DFT results

formula & space group & lab value & functional & remark & volume [Å³ per atom] \\
\hline
Sc$_9$Bi$_3$C$_2$N & No. 164 & - & hybrid DFT (HSE06) & - & 19 \\
ordered Hf$_{0.5}$Zr$_{0.5}$As$_{0.5}$P$_{0.5}$ & No. 160 & - & N12 & - & 18 \\
potassium cadmium iridium chloride KCdIrCl$_6$ & No. 5 & - & hybrid DFT (HSE06) & - & 29 \\
lithium thallium chloride Li$_2$TlCl$_3$ & No. 115 & - & DFT-LDA & - & 21 \\
lanthanum rhodium antimonide LaRhSb$_2$ & No. 129 & - & r2SCAN+D3(BJ) & - & 25 \\
C15 TaV$_2$ & - & volume 15.29 Å³/atom (diffraction) & r2SCAN+SOC & - & 15 \\
rubidium lithium tin bromide RbLiSnBr$_6$ & No. 149 & - & DFT (r2SCAN) & - & 36 \\
intermetallic Ti$_4$Cu$_3$Ag$_3$ & No. 38 & - & HISS & not the ground state; doubtful & 16 \\
SrCd2SbBi & Cm & - & DFT (r2SCAN) & - & 32 \\
ordered K$_{0.5}$Na$_{0.5}$Sr$_{0.5}$Ca$_{0.5}$Br$_3$ & No. 146 & - & DFT (PBEsol) & - & 34 \\
RbGeH$_3$ & No. 11 & - & GAM & - & 20 \\
ilmenite-type ZnTiO3 & R-3 & - & DFT (PBEsol) & - & 10 \\
Tl$_2$SnFCl$_5$ & No. 107 & - & PET-MAD-S 1.6 (machine-learned potential) & - & 27 \\
calcium platinum phosphide CaPtP & No. 198 & - & r2SCAN+SOC & - & 20 \\
Hf4RuCo & P4/mmm & - & DFT (r2SCAN) & - & 18 \\
ordered CoGe$_{1.5}$Si$_{0.5}$ & No. 39 & - & PET-OMat-S (machine-learned potential) & - & 14 \\
Ag2PdSnF8 & P-1 & - & SevenNet-0 (machine-learned potential) & doubtful: it relaxed to a cell whose proportions differ from the given one's by over 8% & 17 \\
BiSO$_3$F & No. 11 & - & SevenNet-l3i5 (machine-learned potential) & - & 18 \\
KMgSbBr$_2$Cl$_4$ & No. 5 & - & DFT (r2SCAN) & - & 31 \\
alpha-Fe2O3 & R-3c & volume 10.06 Å³/atom (diffraction) & rigid-ion Morse (force field) & - & 10 \\
SiGe$_2$N$_4$ & No. 11 & - & PET-OMat-S (machine-learned potential) & - & 12 \\
intermetallic ScNiPt$_3$Au & No. 160 & - & DFT (r2SCAN) & - & 16 \\
Fe$_5$B$_2$Ga & No. 140 & - & DFT (PBEsol) & - & 10 \\
cadmium telluride CdTe & No. 61 & CdTe (F-43m): volume 34.01 Å³/atom (diffraction) & MACE-MPA-0 (machine-learned potential) & - & 39 \\